How well do first-principles methods describe Mg3Pd (P63cm)?

### Lattice constant a
| source | value | notes |
|---|---|---|
| r²SCAN | 8.009 Å | calculated |
| measured | 7.987 Å | 293 K, diffraction |

### Lattice constant c
| source | value | notes |
|---|---|---|
| r²SCAN | 8.291 Å | calculated |
| measured | 8.422 Å | 293 K, diffraction |

### Volume
| source | value | notes |
|---|---|---|
| r²SCAN | 19.19 Å³/atom | calculated |
| measured | 19.39 Å³/atom | 293 K, diffraction |